Task: estimate the a Pourbaix diagram (r2SCAN, with tabulated energies of ions and oxides) result for LuMg2 in P4/nmm (pH: 7).
Answer: energy above the Pourbaix hull at pH = 7 and E = 0 V 4.80 eV/atom, atomic fraction lost to dissolution or gas evolution at pH 7 and 0 V (excluding O and H) 100 % and volume of O-bearing solid corrosion products normalized to the volume of material consumed (pH 7, 0 V) 0.0

Task: estimate the a Pourbaix diagram (r2SCAN, with tabulated energies of ions and oxides) result for Rh3Sc2Si5 in C2/c (pH: 7).
Answer: energy above the Pourbaix hull at pH = 7 and E = 0 V 2.29 eV/atom, atomic fraction lost to dissolution or gas evolution at pH 7 and 0 V (excluding O and H) 30 % and volume of O-bearing solid corrosion products normalized to the volume of material consumed (pH 7, 0 V) 0.8

Q: What does a Pourbaix diagram (r2SCAN, with tabulated energies of ions and oxides) give for PrSmThAl4 in Imm2 (pH: 7)?
A: The energy above the Pourbaix hull at pH = 7 and E = 0 V is 4.91 eV/atom, the atomic fraction lost to dissolution or gas evolution at pH 7 and 0 V (excluding O and H) is 29 % and the volume of O-bearing solid corrosion products normalized to the volume of material consumed (pH 7, 0 V) is 1.3.